We ran HSE06, corrected for spin-orbit coupling on half-Heusler HoNiSb and found that its formation energy per atom is -1.08 eV atom⁻¹.
We ran BLYP on monoclinic Bi₂Mo₂O₉ (space group P2₁/c, No. 14) and found that its formation energy per atom is -1.85 eV atom⁻¹.
When orthorhombic calcium chloride (space group Pnnm, No. 58) is calculated with r2SCAN+D3, the formation energy per atom is -2.81 eV atom⁻¹. When CaCl2 (Pnnm) is measured, the formation enthalpy is -795.7 kJ/mol, or -2.749 eV/atom (298 K, experimental value from the JANAF tables).
When trigonal BaCu₂GeS₄ (space group P3₁21, No. 152) is calculated with HSE06+D3, the formation energy per atom is -1.00 eV atom⁻¹.
When rock-salt LaP (space group Fm-3m) is calculated with DFT (r2SCAN), the formation energy per atom is -1.82 eV atom⁻¹. When it is measured, the formation enthalpy is -72.2 kcal/mol (NaCl type).
We ran rVV10 on monoclinic BeAl₆O₁₀ (beryllium hexaaluminate) (space group P2₁/c, No. 14) and found that its formation energy per atom is -3.17 eV atom⁻¹. Experimentally, BeAl6O10 (phase not stated) has a formation enthalpy of -5624 kJ/mol (298 K).
We ran revTPSS on eulytite-type bismuth germanate and found that its formation energy per atom is -1.49 eV atom⁻¹.
When rhombohedral NaBO₂ (sodium metaborate) (space group R3̄c, No. 167) is calculated with vdW-DF-cx, the formation energy per atom is -2.32 eV atom⁻¹. In experiments on it, the formation enthalpy is -975.7 kJ/mol (298 K).
When alpha-ThSi2-type lanthanum disilicide (space group I4₁/amd, No. 141) is calculated with r2SCANh, the formation energy per atom is -0.72 eV atom⁻¹. In experiments on it, the formation enthalpy is -183 kJ/mol (298 K).
We ran revTPSS on tetragonal pentamolybdenum trisilicide and found that its formation energy per atom is -0.49 eV atom⁻¹. In experiments on Mo5Si3 (I4/mcm), the formation enthalpy is -285 kJ/mol, or -0.369 eV/atom (298 K).
We ran MACE-MPA-0 (a learned potential that was trained on PBE), at its own relaxed structure and not DFT's on B2 LuPd and found that its formation energy per atom is -0.97 eV atom⁻¹.
We ran AM05 on Heusler Co2MnSi (space group Fm-3m) and found that its formation energy per atom is -0.49 eV atom⁻¹. When Co2MnSi (Fm-3m) is measured, the formation enthalpy is -169 kJ/mol (at 298 K, by direct synthesis calorimetry).
We ran optB88-vdW on tetragonal CsAuBr₃ perovskite (space group I4/mmm, No. 139) and found that its formation energy per atom is -0.95 eV atom⁻¹.
When tetragonal Cd₁₂Ge₁₇B₈O₅₈ (space group P4̄, No. 81) is calculated with RPBE, the formation energy per atom is -1.52 eV atom⁻¹.
When cubic silicon hexaboride is calculated with DFT (r2SCAN), the formation energy per atom is 0.51 eV atom⁻¹. In experiments on SiB6 (phase not stated), the formation enthalpy is -117 kJ/mol.
When A15 trimolybdenum silicide is calculated with r2SCAN+D3, the formation energy per atom is -0.36 eV atom⁻¹. Experiment gives Mo3Si (Pm-3n) a formation enthalpy of -118.4 kJ/mol (298 K, thermochemical tables).